crystal	space group	system	theory	atomic volume [A^3/atom]	expt.
LiF	P6<sub>3</sub>/mmc	-	CHGNet 0.3.0 (machine-learned potential)	10.0	LiF (Fm-3m): volume = 8.17 Å³/atom (diffraction)
Mn<sub>2</sub>B<sub>2</sub>Si	Cmmm	-	PET-OMat-S (machine-learned potential)	8.7	-
Cd4HgTe5	R3m	at 8 GPa	PET-OMat-S (machine-learned potential)	31.2	-
Lu<sub>3</sub>TaN<sub>4</sub>	Cmmm	-	DFT (r2SCAN)	12.3	-
Ta<sub>4</sub>NbBi	Amm2	-	hybrid DFT (HSE06)	18.8	-
CdAsP	I2<sub>1</sub>2<sub>1</sub>2<sub>1</sub>	-	DFT (r2SCAN)	23.9	-
ordered CdSe<sub>0.75</sub>S<sub>0.25</sub>	P-43m	-	vdW-DF2	31.2	-
InGa<sub>2</sub>P<sub>2</sub>Sb	Imm2	-	DFT (r2SCAN)	24.7	-
MoPd3	P63/mmc	-	DFT-LDA	14.3	-
RbLiZnSe<sub>2</sub>	I-4m2	-	SevenNet-0 (machine-learned potential)	25.5	-
SnGe5C2	Cmm2	-	hybrid DFT (HSE06)	18.0	-
AgGaSeTe	Cc	-	DFT (r2SCAN)	27.7	-
NiPt<sub>5</sub>Fe<sub>2</sub>	I4/mmm	-	DFT (PBEsol)	13.8	-
Sr<sub>6</sub>S<sub>5</sub>Se	C2/m	-	DFT (PBEsol)	27.1	-
ordered In<sub>0.5</sub>Al<sub>0.5</sub>S<sub>0.25</sub>Se<sub>0.75</sub>	Cm	-	r2SCAN+D3(BJ)	26.2	-
Ti2PS2	C2/m	-	r2SCAN+D3(BJ)	17.5	-